DFT results

Formula; Symmetry; Case; Theory; Result; experiment
barium vanadium oxide (Ba₂V₃O₉); P2₁; W_V center (site 2 of 3), 1 in 6; SCAN+rVV10; "calculated maximum gap around the Fermi energy 1.583 eV; calculated energy gap between occupied and unoccupied states 0.000 eV"; -
lithium indium tungstate (LiInW₂O₈); C2/c; -; vdW-DF-C09; "calculated maximum gap around the Fermi energy 3.139 eV; calculated energy gap between occupied and unoccupied states 3.139 eV"; -
calcite CaCO3; R-3c; -; LDA; "calculated maximum gap around the Fermi energy 4.930 eV; calculated energy gap between occupied and unoccupied states 4.930 eV"; -
YPSe₄; P-1; -; BEEF-vdW; "calculated maximum gap around the Fermi energy 1.241 eV; calculated energy gap between occupied and unoccupied states 1.241 eV"; -
strontium chromium fluoride (SrCrF₅); C2/c; Cl_F center (site 3 of 3), 1 in 20; DD-RSH-CAM; "calculated maximum gap around the Fermi energy 8.473 eV; calculated energy gap between occupied and unoccupied states 8.473 eV; total magnetic moment per cell 12 Bohr magnetons; largest single-site spin moment (m_max) 2.928 Bohr magnetons"; -
Pb2Cd2S3Te; Pm; -; HSE06; "calculated maximum gap around the Fermi energy 1.745 eV; calculated energy gap between occupied and unoccupied states 1.745 eV"; -
HfGe₂SiO₈; C2/m; Hf_Ge (q = 0) center, 24-atom cell; HSE06; "calculated maximum gap around the Fermi energy 5.219 eV; calculated energy gap between occupied and unoccupied states 5.219 eV"; -
Ga3Al2BAs6; C2; Si substituting for B, 25% Si; PBEsol; "calculated maximum gap around the Fermi energy 0.913 eV; calculated energy gap between occupied and unoccupied states 0.000 eV"; -
MgBaK₂P₂O₈; P-3m1; -; mBJ; "calculated maximum gap around the Fermi energy 7.680 eV; calculated energy gap between occupied and unoccupied states 7.680 eV"; -
dolerophanite (Cu₂SO₅); -; P_O center (site 3 of 4), 1 in 20; CAM-B3LYP; "calculated maximum gap around the Fermi energy 4.930 eV; calculated energy gap between occupied and unoccupied states 4.930 eV; total magnetic moment per cell 5 Bohr magnetons; largest single-site spin moment (m_max) 0.778 Bohr magnetons"; -
Ga₇P₅As₂; Imm2; Zn_Ga center (site 4 of 4), 1 in 14; LDA; "calculated maximum gap around the Fermi energy 0.901 eV; calculated energy gap between occupied and unoccupied states 0.000 eV"; -
zinc-blende copper(I) iodide; -; S_I center, 1 in 16; optB88-vdW; "calculated maximum gap around the Fermi energy 0.951 eV; calculated energy gap between occupied and unoccupied states 0.000 eV"; undoped CuI (F-43m): band gap 2.95 eV (298 K)
potassium lithium magnesium oxide (KLiMgO₂); C2/m; V_O (q = 0) center (5-fold site), 30-atom cell; HSE06; "calculated maximum gap around the Fermi energy 2.830 eV; calculated energy gap between occupied and unoccupied states 2.347 eV"; -
Ge₂SnF₈; -; V_F (q = 0) center (site 1 of 3) in a sheet, 33-atom cell; vdW-DF2; "calculated maximum gap around the Fermi energy 2.069 eV; calculated energy gap between occupied and unoccupied states 0.393 eV"; -
strontium calcium antimonide (SrCa₈Sb₆); R-3; Arᵢ (q = 0) center, 30-atom cell; HSE06; "calculated maximum gap around the Fermi energy 1.542 eV; calculated energy gap between occupied and unoccupied states 1.542 eV"; -
rhombohedral double perovskite TaBiBa₂O₆; -; P_O center, 1 in 24; HSE06; "calculated maximum gap around the Fermi energy 2.101 eV; calculated energy gap between occupied and unoccupied states 0.000 eV"; TaBiBa2O6 (R-3): band gap 3.2 eV (film, 40 nm, optical absorption)
SrH4O2Cl2; C2/c; Br substituting for Cl, 1 in 8; RS-DDH; "calculated maximum gap around the Fermi energy 8.064 eV; calculated energy gap between occupied and unoccupied states 8.064 eV"; -
ordered Hf₀.₅Zr₀.₅SnS₄; C2/m; -; DSH; "calculated maximum gap around the Fermi energy 1.468 eV; calculated energy gap between occupied and unoccupied states 1.468 eV"; -
SrCu2O4; I41/a; -; DD-RSH-CAM; "calculated maximum gap around the Fermi energy 3.121 eV; calculated energy gap between occupied and unoccupied states 3.121 eV"; -
magnesium aluminum selenide (MgAl₂Se₄); I-4; Alᵢ (q = 0) center, 35-atom cell; HSE06; "calculated maximum gap around the Fermi energy 1.329 eV; calculated energy gap between occupied and unoccupied states 0.614 eV; total magnetic moment per cell 1 Bohr magnetons; largest single-site spin moment (m_max) 0.235 Bohr magnetons"; -
cesium silver niobium sulfide (Cs₂AgNbS₄); P-1; Au_Ag center, 1 in 4; DD-PBE0; "calculated maximum gap around the Fermi energy 3.877 eV; calculated energy gap between occupied and unoccupied states 3.877 eV"; -
rock-salt barium oxide; Fm-3m; Si_O center, 1 in 27; BEEF-vdW; "calculated maximum gap around the Fermi energy 0.735 eV; calculated energy gap between occupied and unoccupied states 0.000 eV"; undoped BaO (rocksalt, Fm-3m): band gap 4.0 eV
Y₄N₂STe₂; C2/m; Hᵢ (q = 0) center, 27-atom cell; HSE06; "calculated maximum gap around the Fermi energy 1.289 eV; calculated energy gap between occupied and unoccupied states 0.000 eV"; -
AlYGe₂O₇; C2; -; HSE06; "calculated maximum gap around the Fermi energy 5.610 eV; calculated energy gap between occupied and unoccupied states 5.610 eV"; -